First-principles data

Formula & Symmetry & Case & Method & Remark & Result & experimental value \\
\hline
α-GeS & - & - & optB88-vdW & doubtful & hole conductivity effective mass (directional harmonic mean) 0.573 m₀ & hole mass 1.59 m_e (orthorhombic layered, along b, 77 K, ARPES) \\
orthorhombic Ge1 O4 Zr1 & No. 65 & - & r2SCAN meta-GGA & - & hole conductivity effective mass (directional harmonic mean) 1.704 m₀; arithmetic mean of the Voigt and Reuss shear moduli 113.0 GPa; E$_{Hill}$ 290.9 GPa; Poisson's ratio (Hill) 0.287; v$_L$ (polycrystal) 8.179 km/s & - \\
sapphire (Al$_2$O$_3$) & - & - & GGA-PBEsol & doubtful & hole conductivity effective mass (directional harmonic mean) 1.186 m₀ & - \\
cubic O2 Ti1 & No. 227 & biaxial ε$_∥$ = -1.2%, (001) plane & LAK & doubtful & hole conductivity effective mass (directional harmonic mean) 1.380 m₀ & unstrained O2 Ti1 (anatase, I41/amd): hole mass 0.8 m_e \\
cubic K2 Nb1 O6 Sb1 & No. 225 & - & GGA-PBE & doubtful & hole conductivity effective mass (directional harmonic mean) 1.401 m₀ & - \\
tetragonal I2 O2 Sr1 Zr1 & No. 99 & - & GGA-PBE & doubtful & hole conductivity effective mass (directional harmonic mean) 0.703 m₀ & - \\
hexagonal La2O3 & P-3m1 & - & GGA-PBEsol & doubtful & hole conductivity effective mass (directional harmonic mean) 1.619 m₀ & - \\
SnSi5C6 & P3m1 & -1.5% biaxial strain in the (0001) plane & GGA-PBE & - & hole conductivity effective mass (directional harmonic mean) 0.610 m₀; strain energy per atom 8.448 meV/atom; average in-plane stress (σ$_{xx}$ + σ$_{yy}$)/2 (tensile > 0) -8.022 GPa & - \\